DFT results

[HSEsol] HfRuCoZn in F-43m, in the HfRuCoAl lattice: net magnetic moment = 0.19 μB/atom
[DFT (LDA)] NbSi2C3 in I-4m2: volume = 11.4 Å³/atom
[SevenNet-0+D3(BJ) (machine-learned potential)] YInGe2O7 in C2: formation energy = -2.22 eV/atom
[rVV10] HfTi2S5Se in P3m1: lowest optical phonon at the zone centre (negative if imaginary) = 23.08 cm⁻¹
[SOGGA] 3R-copper indium oxide, shear strain of +2.4% between the [0001] and [1-100] directions (remark: without LO-TO splitting): highest zone-center phonon frequency = 658 cm-1; vs expt.: unstrained CuInO2 (3-layer polytype, R-3m): highest zone-centre phonon 678 cm⁻¹ (powder, Raman)
[DFT (r2SCAN)] Hf2RuRh in Fm-3m (remark: without LO-TO splitting): highest zone-center phonon frequency = 168 cm-1
[PET-MAD-S 1.6 (machine-learned potential)] Al5P3As2 in R3m: volume = 21.5 Å³/atom
[DD-RSH-CAM] Cs2MgH4 in I4/mmm: calculated smallest direct gap = 5.493 eV